Simulation summary

1. monoclinic nickel(II) metaborate in C2/c, spins parallel: GGA-PBEsol cell volume per atom 7.6 Å³/atom
2. tetragonal NiCo₂Fe in I4̄m2, +1.6% biaxial strain in the (001) plane: MEAM (force field) cell volume per atom 11.4 Å³/atom
3. rhombohedral IrTe₆Br₃ in R3̄c: rev-vdW-DF2 cell volume per atom 31.1 Å³/atom
4. rhombohedral InLa₂Te in R3̄m: GGA-PBEsol cell volume per atom 33.3 Å³/atom
5. tetragonal diplatinum silicide in I4/mmm: WC cell volume per atom 15.4 Å³/atom; vs experimental value: volume = 15.49 Å³/atom (diffraction)
6. monoclinic Zr₅HfC₃N₃ in Cm: PET-MAD-S 1.6 (machine-learned potential) cell volume per atom 12.5 Å³/atom
7. trirutile copper(II) tantalate, -3% uniaxial strain along [110]: GGA-PBEsol cell volume per atom 11.2 Å³/atom
8. orthorhombic La₄CSeS in Imma: GGA-PBEsol cell volume per atom 28.0 Å³/atom